Simulation summary

r2SCAN predicts that HfPbPd [F-43m] (remark: without LO-TO splitting) has a highest Γ-point phonon frequency of 176 1/cm.

rVV10 predicts that O11Sc2Si4 [P-1] (remark: without LO-TO splitting) has a highest Γ-point phonon frequency of 1031 1/cm.

HSE06 gives RbAlC2O6 [R-3] (remark: without LO-TO splitting) a highest Γ-point phonon frequency of 1490 1/cm.

PBEsol gives NbSc2Si2 [P4/mbm] (remark: without LO-TO splitting) a highest Γ-point phonon frequency of 404 1/cm.

PBEsol gives B3As2Sb [I-4m2] (at 5 GPa) (remark: without LO-TO splitting) a highest Γ-point phonon frequency of 715 1/cm.

HSE06 gives GeTe4Zn2 [I-42m] (+1.5% uniaxial deformation along [100]) (remark: without LO-TO splitting) a highest Γ-point phonon frequency of 234 1/cm.

PET-OMat-S+D3(BJ) (machine-learned potential) gives GaPS2Se2 [C2] (remark: without LO-TO splitting) a highest Γ-point phonon frequency of 517 1/cm.

PBEsol predicts that Ga2SeSi [I-42d] (remark: without LO-TO splitting) has a highest Γ-point phonon frequency of 407 1/cm.

HSE06 gives AgBiF4 [I4_1/amd] (remark: without LO-TO splitting) a highest Γ-point phonon frequency of 418 1/cm.

PET-MAD-S 1.6 (machine-learned potential) gives GaLaSe2 [P2_1] (remark: without LO-TO splitting) a highest Γ-point phonon frequency of 208 1/cm.

SCC-DFTB (tight binding) predicts that hexagonal diamond Si [P6_3/mmc] ((11-20)-plane biaxial strain: +2%) (remark: without LO-TO splitting) has a highest Γ-point phonon frequency of 502 1/cm. Experimentally, unstrained Si (4-layer polytype, P63/mmc) has a highest zone-centre phonon of 516 cm⁻¹ (powder, Raman at room temperature).

HSE06+D3(BJ) gives WReS3Te [P3m1] (remark: without LO-TO splitting) a highest Γ-point phonon frequency of 459 1/cm.

HSE06 predicts that AgAu2CuIn [P3m1] (remark: without LO-TO splitting) has a highest Γ-point phonon frequency of 180 1/cm.

r2SCAN predicts that Au2CrO2 [P-3m1] (remark: without LO-TO splitting) has a highest Γ-point phonon frequency of 576 1/cm.

PET-OMat-S (machine-learned potential) gives HfMnNiTi [P4mm] (remark: without LO-TO splitting) a highest Γ-point phonon frequency of 297 1/cm.

PBEsol gives AgAlCl6CsFr [F-43m] (remark: without LO-TO splitting) a highest Γ-point phonon frequency of 310 1/cm.